DFT results

With an independent-particle absorption spectrum (r2SCAN+rVV10, shifted to HSE06's gap), we obtain for K2Na2SrP2 (space group R-3m) a maximum theoretical power conversion efficiency (PCE) of a solar absorber layer 50 nm thick of 15.6 %, a birefringence at 589 nm of 0.039, a real part of the complex refractive index at 589 nm of 3.13 and a calculated optical absorption edge minus bandgap of 0.14 eV.

Calculations on Ag₂PbSiS₄ (space group Ama2) with HSE06 with spin-orbit coupling yield a HSE06+SOC band gap of 1.79 eV, a VBM spin splitting (HSE06) of 8 meV, an αR (VBM, HSE06) of 0.20 eV Å, a fraction of the valence-band-edge spin texture along a single axis (HSE06) of 100 %, a HSE06-calculated overall uniaxial share of spin polarisation at the valence band edge of 100 % and a spin splitting at the bottom of the conduction band with the HSE06 hybrid functional of 42 meV. As measured, Ag2PbSiS4 (orthorhombic) has a band gap of 1.87 eV.

Calculations on Si₇AsH₇ (space group Pm) with r2SCAN+rVV10 yield a mass per unit volume of 2.08 g/cm³, an energy relative to the most stable decomposition products of 47 meV per atom and an E_coh per atom of 3.51 eV atom⁻¹.

Calculations on RbYO₂ (space group P6₃/mmc) with a calculation of effective masses (r2SCAN on HSE06's structure, without spin-orbit coupling) yield an average hole effective mass of 3.95 m_e, a m*_DOS,e of 1.43 m_e, a minimum directional electron effective mass of 0.63 m_e, a largest principal value of the conduction-band effective mass tensor of 0.68 m_e, a vertical energy gap from the conduction band edge to the next band up of 0.95 eV and a valence-band DOS effective mass of 11.47 m_e.

With r2SCAN+U, we obtain for double perovskite Tl₂NiMnO₆ an atomic volume of 11.0 Å3/atom.

With BEEF-vdW against the same mixture, we obtain for Y2RhH2 (space group I4/mmm) (compare: mixture) an E(compound) − E(competing-phase mixture) in BEEF-vdW of 42 meV per atom.

Calculations on TaO(PO4) (space group Ama2) with G0W0@r2SCAN (with r2SCAN's spin-orbit coupling added) yield a calculated direct bandgap Eg,dir (G0W0 with SOC) of 5.97 eV and a calculated G0W0+SOC direct–fundamental gap difference of 0.05 eV.

Calculations on orthorhombic Ca₂Sn with HSE06 yield a calculated band gap of 0.27 eV. In the lab, it shows a band gap of 0.9 eV (298 K).

Calculations on HgCdSiTe₄ (space group I4̄) with r2SCAN+rVV10 yield a net magnetic moment μ of 0.00 μB per atom.

With r2SCAN, we obtain for K₂SnO₃ (space group Cmc2₁) a mass per unit volume of 3.87 g/cm³, an energy relative to the most stable decomposition products of -20 meV per atom and an E_coh per atom of 4.03 eV atom⁻¹. In experiments on K2SnO3 (Pnma), the density is 3.83 g/cm³ (X-ray density, X-ray diffraction).

Calculations on Bi2O3 (space group P-3m1) with r2SCAN yield a mass per unit volume of 10.10 g/cm³ and an E_coh per atom of 3.80 eV atom⁻¹. Experiment gives Bi2O3 (P21/c) a cohesive energy of 3.61 eV per atom (heats of formation). Experiment gives Bi2O3 (α, P21/c) a density of 9.39 g/cm³.

Calculations on BeBC₃N₃ (space group R3m) with r2SCAN yield an atomic volume of 17.5 Å3/atom.

With PBEsol, at 300 K with vibrations, we obtain for BaPt₄Sb₁₂ (space group Im3̄) an atomic volume at room temperature with phonon contributions (PBEsol) of 25.76 Å3/atom.

Calculations on monoclinic Cd(OH)₂ with r2SCAN+D4 yield a formation enthalpy of -1.19 eV atom⁻¹. Experiment gives Cd(OH)2 (P-3m1) a formation enthalpy of -135 kcal/mol (298 K).

With r2SCAN, we obtain for BaLa₄Ti₄O₁₅ (space group P3̄c1) a bulk modulus K of 167 GPa.

Calculations on L12 PdCu₃ with r2SCAN yield an atomic volume of 12.4 Å3/atom. Experiment gives it a volume of 12.56 Å³/atom (diffraction).